Computed values

## ZrHfRu2 (Fm-3m)
DFT-HSE06 results
volume: 17.0 Å³ per atom

## tetragonal AlAs (aluminum arsenide) (P4_2/mnm, no. 136)
DFT-r2SCAN results
volume: 23.9 Å³ per atom
experiment: AlAs (F-43m): volume = 22.67 Å³/atom (diffraction)

## trigonal PbHgSSe (P3m1, no. 156)
DFT-PBEsol results
hole mass (harmonic mean over directions): 0.542 m_e
shear modulus (Hill average): 14.82 GPa
Young's modulus (Hill average): 40.40 GPa
elastic constant C11: 74.72 GPa
elastic constant C12: 34.23 GPa

## tetragonal Sc3Cu2Zn (P4/mmm, no. 123), +1% strain along [110], no Poisson relaxation
DFT-HSE06 results
lowest optical phonon at the zone centre (negative if imaginary): 101.3 cm⁻¹